Simulation summary

1. LaPt3B (lanthanum platinum boride) [P6/mmm], (0001)-plane biaxial strain: -0.8%: LDA+SOC electronic DOS in a window of about ±0.2 eV centered on the Fermi energy 0.421 states/eV per atom
2. CsScNb2O7 (cesium scandium niobium oxide) [P4/mmm]: PBEsol volume per atom 14.8 Å3/atom
3. O2PbSTi [P4/mmm], at 7.5 gigapascals: PET-OMat-S (machine-learned potential) volume per atom 14.8 Å3/atom
4. hcp titanium, (0001)-plane biaxial strain: +1.6%: LDA electronic DOS in a window of about ±0.2 eV centered on the Fermi energy 1.068 states/eV per atom, energy relative to the unstrained structure 5.452 meV per atom, average in-plane stress (tensile positive) 3.285 GPa
5. Al2BInSb4 [P3m1]: PET-OMAD-S (machine-learned potential) lowest Γ-point phonon frequency excluding acoustic modes (imaginary reported as negative) 20.60 cm^-1
6. NaLiTa2O6 [R3]: optB88-vdW (remark: doubtful: it includes the strain energy of another functional's geometry) ΔHf -3.01 eV/atom
7. Cd2HgS2Se [P3m1], (0001)-plane biaxial strain: -0.8%: optB86b-vdW volume per atom 26.7 Å3/atom
8. GeC [P63/mmc]: LDA ΔHf 0.98 eV/atom
9. cubic aluminum nitride [F-43m]: PBEsol D_calc 3.248 g/cm3, average nearest-neighbor distance 1.895 Å, cell parameter a 4.376 Å, d_min(Al–any atom) 1.895 Å [observed: a = 4.38 Å (zincblende, metastable polytype); AlN (hexagonal, P63mc): density = 3.2 g/cm³]
10. AgCdN (silver cadmium nitride) [P-6m2]: LDA volume per atom 17.3 Å3/atom
11. GeO8SiTiZr [I-4m2], at 10 gigapascals: PW91 volume per atom 10.8 Å3/atom
12. Cu2InAlO4 (copper indium aluminum oxide) [P2/m]: PBE ΔHf -1.50 eV/atom
13. Cs3RbCl4 (cesium rubidium chloride) [Cmmm], +1% axial strain in the [010] direction: PET-OMat-S (machine-learned potential) energy relative to the unstrained structure 0.350 meV per atom, uniaxial stress (tension positive) 0.315 GPa
14. Ba4PbZr5O15 (barium lead zirconium oxide) [Cmmm]: r2SCAN CBM effective mass 0.56 m_0
15. Ga2SeTe2 [R-3m]: PBE electronic DOS in a window of about ±0.2 eV centered on the Fermi energy 0.388 states/eV per atom
16. Mo-Ag compound Mo3Ag [P2/m], -1.5% axial strain in the [100] direction: LDA longest Mo–X distance (X = first-shell neighbor) 3.115 Å, average strain perpendicular to the loading direction 0.637 %
17. Fe2O5P [Imma]: PBEsol electronic DOS in a window of about ±0.4 eV centered on the Fermi energy 0.526 states/eV per atom, maximum atom-resolved spin moment 3.544 μ_B [observed: Fe2O5P (Pnma): ordered moment = 4.22 μB (for Fe, the larger of two iron sites, at 12.1 K)]
18. antiperovskite AlNTi3, +2% axial strain in the [110] direction: SevenNet-l3i5 (machine-learned potential) energy relative to the unstrained structure 2.930 meV per atom, uniaxial stress (tension positive) 3.292 GPa
19. Sn3N4 [I-43d]: r²SCAN+D3(BJ)+SOC computed energy gap 0.62 eV [observed: Sn3N4 (γ, spinel, Fd-3m): band gap = 1.55 eV]
20. SnSi7 [Cm]: GFN1-xTB (tight binding) volume per atom 23.0 Å3/atom
21. Al2NP [P3m1]: PBEsol (remark: without LO-TO splitting) top zone-centre optical mode 639 cm^-1
22. LiInTe2 [R-3m]: PBE+SOC (remark: doubtful) electronic DOS in a window of about ±0.4 eV centered on the Fermi energy 0.263 states/eV per atom
23. PdCo [P-3m1], -1% biaxial strain in the (0001) plane: PBE (remark: not the ground state) cell parameter a 2.662 Å, c lattice constant 8.585 Å, D_calc 10.43 g/cm3, average nearest-neighbor distance 2.530 Å, minimum distance from Pd to its nearest neighbors 2.634 Å, longest Pd–X distance (X = first-shell neighbor) 2.874 Å
24. InAuSb2 [P3m1]: PBE volume per atom 33.4 Å3/atom